Simulation summary

Crystal & Space group & Method & Computed band gap [eV] & observed \\
\hline
Ge$_{2}$TeI$_{2}$ & R$\bar{3}$m & DD-RSH-CAM with spin-orbit coupling & 1.39 & - \\
SnCdSrGeO$_{6}$ & R3 & HSE06 hybrid DFT & 3.62 & - \\
Ir2SnGe & Pmmn & r2SCAN meta-GGA & 0.00 & - \\
TiBe$_{2}$O$_{4}$ & Cmce & r2SCAN meta-GGA & 1.57 & - \\
MgCa$_{2}$C$_{3}$P$_{2}$ & P$\bar{3}$m1 & r2SCAN meta-GGA & 0.00 & - \\
Na2HgSnS4 & I-4 & HSE06 hybrid DFT & 2.59 & - \\
Mo$_{4}$Tl$_{2}$O$_{13}$ & P31c & r2SCAN+U & 2.12 & - \\
BiRbS$_{2}$ & R$\bar{3}$m & HSE06 hybrid DFT & 2.02 & band gap 1.36 eV (300 K, thermal gap) \\
hexagonal ZnTe & P6$_{3}$mc & an optimally tuned hybrid with spin-orbit coupling & 2.52 & ZnTe (P63mc): band gap 2.3 eV (nanostructure, micro-photoluminescence of single nanowires at room temperature) \\
Au$_{2}$AgK$_{2}$ & Immm & r2SCAN+rVV10 & 0.00 & - \\
Tl$_{3}$AsSe$_{3}$ & R3m & r2SCAN+rVV10 & 0.74 & band gap 1.3 eV \\
AlGa$_{3}$P$_{4}$ & P$\bar{4}$3m & HSE06 hybrid DFT & 2.30 & - \\